Calculated properties

S2As2O9 (P2_1/c, #14), 0.5 GPa; MACE-MPA-0+D3(BJ) (machine-learned potential); volume 14.2 Å3/atom; vs observed: S2As2O9 (P21/c) at ambient pressure: volume = 14.13 Å³/atom (diffraction)
NpI3 (P63/m); r2SCAN meta-GGA (remark: not the ground state); volume 39.2 Å3/atom
YSc6InN8 (C2/m, #12); r2SCAN meta-GGA; volume 12.1 Å3/atom
TiIrCu4 (F-43m), +1.2% biaxial strain in the (001) plane; DFT-LDA; volume 12.1 Å3/atom
Be4Zn2Se5Te (P3m1), +1% biaxial strain in the (0001) plane; HSE06 hybrid DFT; volume 20.2 Å3/atom
LaMnSbO6 (P312, #149); PET-OMat-S (machine-learned potential); volume 13.6 Å3/atom
Ru4Cu5Al3 (P3m1, #156); r2SCAN meta-GGA; volume 12.9 Å3/atom
AgAuCu3In (P3m1, #156); HSE06 hybrid DFT; volume 15.3 Å3/atom
Gd3Co2Zn (P4/mmm); HISS; volume 22.6 Å3/atom
BaIrGeO6 (P312), +2% biaxial strain in the (0001) plane; DFT (PBEsol) (remark: doubtful); volume 14.8 Å3/atom
CaPbGe2O6 (Fm-3m, #225); MACE-MPA-0 (machine-learned potential); volume 11.5 Å3/atom
Ti4WC4N (R-3m, #166); SevenNet-0 (machine-learned potential); volume 10.2 Å3/atom
ordered Mg1.75Cd0.25Si (P-43m, #215); r2SCAN meta-GGA; volume 21.1 Å3/atom
Ag2ZnSiSe2Te2 (C2, #5); PET-OMat-S (machine-learned potential); volume 27.8 Å3/atom
NiFe (Pm-3m); MEAM (force field); volume 11.6 Å3/atom; vs observed: NiFe (P4/mmm): volume = 11.49 Å³/atom (diffraction)
GaAl2P3 (Cc, #9), +1% uniaxial deformation along [100]; GFN1-xTB (tight binding); volume 21.9 Å3/atom
WO2 (Fm-3m); rev-vdW-DF2; volume 10.0 Å3/atom; vs observed: WO2 (P21/c): volume = 11.09 Å³/atom (diffraction)
Pb3SnSe2Te2 (P4/mmm), +1.5% uniaxial strain along [110]; MS1; volume 31.6 Å3/atom
C12H10Cl2CdN2O4 (P-1); rVV10; volume 11.0 Å3/atom
C10H9ClN2O (P-1); r²SCAN+D3(BJ) (remark: doubtful: the cell isn't fully relaxed); volume 9.7 Å3/atom; vs observed: volume = 10.47 Å³/atom (294 K, diffraction)
Sr2Ti2As2OF2 (I4/mmm, #139); SevenNet-l3i5 (machine-learned potential); volume 18.1 Å3/atom
In4AlP3SbAs (Cm, #8), P1 atomic arrangement with 67% mixed pairs; DFT (PBEsol); volume 26.5 Å3/atom
tetrafluoromethane phase II, 2 GPa; r²SCAN+D4; volume 10.8 Å3/atom; vs observed: CF4 (C2/c) at ambient pressure: volume = 13.28 Å³/atom (diffraction)
C6H6BIO2 (P-1, #2); PET-OMat-S+D3(BJ) (machine-learned potential); volume 11.7 Å3/atom; vs observed: volume = 12.37 Å³/atom (193 K, diffraction)